Calculated properties

Compound & Space group & Method & Result & expt. \\
\hline
hexagonal NaNbO2 & P63/mmc & HSE06 hybrid DFT & calculated minimum direct band gap 2.42 eV & - \\
half-Heusler HfRhSb & - & HSE06 hybrid DFT & calculated minimum direct band gap 2.21 eV & - \\
TaCoOsBe & F-43m & r2SCAN meta-GGA & E_form -0.2 eV/atom & - \\
monoclinic Pb2(IO3)F3 & C2/m & r²SCAN+rVV10 & calculated band gap 3.8 eV & - \\
rhombohedral Al3RhO6 & R32 & r²SCAN+rVV10 & atomic volume 9 Å³ per atom & - \\
hexagonal Lu7Ag6F27 & P-6 & HSE06 hybrid DFT & E_form -3.3 eV/atom & - \\
tetragonal KZr2Ge2Te2 & I4/mmm & r2SCAN meta-GGA & bulk modulus B_0 55 GPa & - \\
tetragonal NaFeP & P4/nmm & r2SCAN meta-GGA & density 3.56 g/cm³; formation energy with respect to competing phases -70 meV/atom; atomization energy per atom 3.53 eV/atom & - \\
NbBr4 & C2/m & r2SCAN meta-GGA & atomic volume 31 Å³ per atom & volume 28.93 Å³/atom (298 K, diffraction) \\
Rb2CuFeCl6 & Fm-3m & r²SCAN+U+rVV10 & density 3.57 g/cm³ & - \\
B-type Sm2O3 & - & r2SCAN meta-GGA & E_form -3.7 eV/atom & formation enthalpy -1820 kJ/mol, or -3.78 eV/atom (powder, 298 K, solution calorimetry) \\
monoclinic Gd8O8Br3 & C2/m & r²SCAN+rVV10 & magnetic moment 0.0 Bohr magnetons per atom & - \\